Calculations on the (001) surface of ScZr2Fe (Pnma) (8.5 Å film) with HSE06 hybrid DFT yield a calculated VBM–CBM gap of 0.0 eV.
With HSE06 hybrid DFT, we obtain for orthorhombic Li3CdTi4Al4Ga4 (Fmm2) a calculated VBM–CBM gap of 0.0 eV.
Calculations on monoclinic RbHS(010) (P21/m) (d_slab = 10.1 Å) with HSE12s yield a calculated VBM–CBM gap of 3.9 eV.
Calculations on a two-dimensional crystal of monoclinic Ti2TeSe6 (C2/m) (1-layer-thick film) with rVV10 yield a calculated VBM–CBM gap of 0.3 eV.
Calculations on orthorhombic intermetallic PtAl3(100) (Pnma) (d_slab = 10.2 Å) with AM05 yield a calculated VBM–CBM gap of 0.0 eV.
Measurements on Ba3SiO (Pnma) find a band gap of 0.62 eV (orthorhombic inverse perovskite, ceramic, 300 K, diffuse reflectance). Calculations on orthorhombic Ba3SiO (Pnma) with r2SCAN meta-GGA yield a calculated VBM–CBM gap of 0.5 eV.
Calculations on a (10-10)-oriented surface of hexagonal Mg2Ni3As (magnesium nickel arsenide) (P63/mmc) (d_slab = 4.3 Å) with HSE06 hybrid DFT yield a calculated VBM–CBM gap of 0.0 eV.
Experimentally, bulk Sc2S3 (Fddd) has a band gap of 2.78 eV. With GW (G0W0@r2SCAN), we obtain for a two-dimensional crystal of trigonal Sc2S3 (scandium sulfide) (P-3m1) (thickness of 3 layers) a calculated VBM–CBM gap of 3.4 eV.
Calculations on a (110)-oriented surface of tetragonal HgSb2 (mercury antimonide) (I41/amd) (d_slab = 10.3 Å) with HSE12s yield a calculated VBM–CBM gap of 0.0 eV.
Calculations on Ti3Pt2NiGe3 (Imm2) with r2SCAN meta-GGA yield a calculated VBM–CBM gap of 0.8 eV.
Calculations on CsLiCdTe2 (I-4m2) with N12-SX yield a calculated VBM–CBM gap of 2.4 eV.
With r2SCAN meta-GGA, we obtain for a two-dimensional crystal of monoclinic Sn2S3Se (Cm) (thickness of 2 layers) a calculated VBM–CBM gap of 1.4 eV.
Calculations on tetragonal intermetallic HfAuAg(100) (P4/nmm) (d_slab = 5.1 Å) with HISS+SOC yield a calculated VBM–CBM gap of 0.0 eV.
With HSE06 hybrid DFT, we obtain for a (010)-oriented surface of monoclinic SrZrO3 (strontium zirconium oxide) (C2/c) (d_slab = 10.0 Å) a calculated VBM–CBM gap of 4.2 eV.
With HSE06 hybrid DFT, we obtain for the (10-10) surface of Ca2Pd3Sb (P63/mmc) (14.5 Å film) a calculated VBM–CBM gap of 0.0 eV.
Calculations on the (110) surface of VW3Cr4 (P4/mmm) (10.5 Å film) with BEEF-vdW yield a calculated VBM–CBM gap of 0.0 eV.
Calculations on orthorhombic intermetallic Pd3CuGa2(010) (Ibam) (d_slab = 6.6 Å) with HSE06 hybrid DFT yield a calculated VBM–CBM gap of 0.0 eV.
Calculations on tetragonal KRb3Cl8F4 (I4/mmm) with r2SCAN meta-GGA yield a calculated VBM–CBM gap of 2.8 eV.
Experiment gives Sr2Ta2O7 (Cmcm) a band gap of 4.5 eV. With GW (G0W0@r2SCAN), we obtain for monoclinic Sr2Ta2O7 (strontium tantalum oxide) (C2/m) a calculated VBM–CBM gap of 6.2 eV.
Calculations on monoclinic InGaSSe (P2/m) with r2SCAN meta-GGA (remark: doubtful: it relaxed to a cell whose proportions differ from the given one's by over 8%) yield a calculated VBM–CBM gap of 1.8 eV.
Calculations on a (100)-oriented film of intermetallic Ru2Co3 (roughly 11 Å in thickness, corresponding to a {211} face of the cubic parent) with PBEsol+DMFT yield a calculated VBM–CBM gap of 0.0 eV.
With HSE06 hybrid DFT, we obtain for Hf2PdP2 (P63/mmc) a calculated VBM–CBM gap of 0.0 eV.
With HSE06 hybrid DFT, we obtain for cubic intermetallic La2RuPd(110) (Fm-3m) (d_slab = 10.1 Å) a calculated VBM–CBM gap of 0.0 eV.
With r2SCAN+SOC, we obtain for tetragonal La2Sc2Sb2P(100) (I4/mmm) (d_slab = 4.8 Å) a calculated VBM–CBM gap of 0.0 eV.